First-principles data

| Crystal | Symmetry | System | Theory | Remark | Result | expt. |
|---|---|---|---|---|---|---|
| ZrIr3Pt2Al2 (001) | P4/mmm | - | DFT-r2SCAN | - | surface formation energy 2.38 J m⁻² | - |
| SbO(PO4) | C2/c | - | DFT (LDA) | - | volume 12.2 Å3/atom | volume 12.35 Å³/atom (diffraction) |
| 4H-SiC, doped with 10^19.25 cm⁻³ Al, grown at 1900 °C with anion share 0.8 | - | - | HSE06 defect energies with PBEsol corrections in mass action | - | log₁₀ of the valence-band hole concentration in cm⁻³ 18.06; log₁₀ of the charge carried by compensating defects in e per cm³ 15.16; log10 dopant solubility [cm^-3] 19.91; supersaturation of the dopant -0.526 eV | - |
| GaAs, doped with 10^19.25 cm⁻³ Mg, grown at 1000 °C with anion share 0.65 | - | - | VASP (PBEsol) | - | log₁₀ of the valence-band hole concentration in cm⁻³ 19.25; acceptor transition level relative to the VBM 0.0202 eV; log10 dopant solubility [cm^-3] 20.01; supersaturation of the dopant -0.366 eV | - |
| GaP with Mg impurities at 10^17.05 cm⁻³, grown at 850 °C under conditions corresponding to 0.55 on a scale from anion-poor (0) to anion-rich (1) | - | - | HSE (33% exact exchange) with charged-cell correction | - | acceptor transition level relative to the VBM 0.0392 eV | - |
| La2SbP | R-3m | - | r2SCAN+rVV10 | - | ρ 5.76 g/cm³; energy relative to competing phases 30 meV per atom; cohesive energy 5.34 eV/atom; electronic density of states at the Fermi level N(EF) 0.08 per eV per atom | - |
| ⅔ CN + ⅓ As on the C face of 3C-SiC(111) at −3% strain | - | - | Our DFT code (LDA) | counted from the hydrogen-terminated face | additional surface stress -5.96 N/m | - |
| ReSbO6 | R-3 | - | r2SCAN+rVV10 | - | volume 11.8 Å3/atom | - |
| YHf2W6 | P-3m1 | - | DFT-PBE | - | ΔHf -0.05 eV/atom | - |
| zirconium nitride fluoride (001) | P-421m | - | r2SCAN+rVV10 | - | VBM depth below vacuum (semi-local functional) 8.10 eV; CBM depth below vacuum (semi-local functional) 5.70 eV | - |
| HfOs (110) | Pm-3m | - | DFT-r2SCAN | - | surface formation energy 2.84 J m⁻² | - |
| Li4CuCl5 | I4/m | - | DFT-HSE06 | - | theoretical band gap 4.26 eV | - |
| Dy2CoGa8 | P4/mmm | - | DFT-r2SCAN | - | volume 17.6 Å3/atom | - |
| K2SrO2 | P-3m1 | - | r2SCAN+rVV10 | - | theoretical band gap 2.44 eV | - |
| Lu2ScNi2 | R-3 | - | DFT-r2SCAN | - | volume 19.6 Å3/atom | - |
| arsenic(III) oxide | Cmc21 | - | DFT-r2SCAN | - | energy relative to competing phases 34 meV per atom | - |
| LiSr2IO6 | C2/m | - | DFT-r2SCAN | - | ΔHf -2.06 eV/atom | - |
| BaIr2B2 | I4/mmm | (001) surface, another cut | DFT-r2SCAN | - | surface formation energy 1.13 J m⁻² | - |
| Tb5MgNi2 | I4/mcm | - | DFT-r2SCAN | 4f moments left out | total magnetic moment per atom 0.00 μB per atom | - |
| Si: silicon with 1 B, 1 P and 1 H added, and 1 Si removed, in charge state +1, structure 3b6b69 | - | - | Our DFT code (PBEsol) | - | total energy change from the initial state -0.74 eV | - |
| YNiSi | P4/nmm | - | DFT-r2SCAN | - | total magnetic moment per atom 0.00 μB per atom | - |
| LiSrPtSb | F-43m | - | PBEsol, harmonic | - | lowest non-acoustic phonon frequency at Γ using the PBEsol functional (negative values denote imaginary modes) 53 1/cm; ω_max(Γ) (PBEsol, no NAC) 262 1/cm; PBEsol-calculated frequency of the lowest-lying cell-doubling phonon (negative for an unstable mode) -20 1/cm; GGA-PBEsol frequency of the leading phonon instability (negative, 0 if absent) -30 1/cm; upper edge of the PBEsol phonon spectrum 282 1/cm | - |
| Np2SbAs | R-3m | - | DFT-r2SCAN | - | total magnetic moment per atom 1.99 μB per atom | - |
| KMgSb | P4/nmm | interstitial H | the study of a defect (r2SCAN+rVV10, against HSE06's band edges) | - | formation energy of the defect with the Fermi level at mid-gap, under growth conditions that favour it 1.89 eV | - |
| AlP grown cation layer first on SiGe3 strained by −0.5%, with As–Zn pairs incorporated | - | - | HSE06 with PBE spin-orbit shift and PBE potential alignment | positive if it keeps its carrier in the second material | valence-band discontinuity ΔEV 1.02 eV; CBO 0.184 eV | - |
| ThHfTe2F4 | P4mm | - | r2SCAN+D4 | - | total magnetic moment per atom 0.00 μB per atom | - |
| demicheleite-(Br) (bismuth sulfobromide) | - | - | DFT-r2SCAN | - | electronic dielectric permittivity εel (r2SCAN meta-GGA) 7.51 | - |
| alpha-phase Al2O3 in the −1 charge state with 1 more C, 1 more N, 1 more H and 1 fewer Al than the perfect crystal (geometry 385455) | - | - | Our DFT code (PBEsol) | - | total energy change from the initial state -7.34 eV | - |
| TlAl4P3S2 | P-4m2 | - | rev-vdW-DF2 | - | ΔHf -0.75 eV/atom | - |
| BaY3In4 (001) | P4/mmm | - | DFT-PBE | - | surface formation energy 0.58 J m⁻² | - |
| Sc2AlF9 | P-3m1 | - | DFT-r2SCAN | - | K0 109 GPa | - |
| SrPdP (100) | P21/c | - | DFT-r2SCAN | - | surface formation energy 0.72 J m⁻² | - |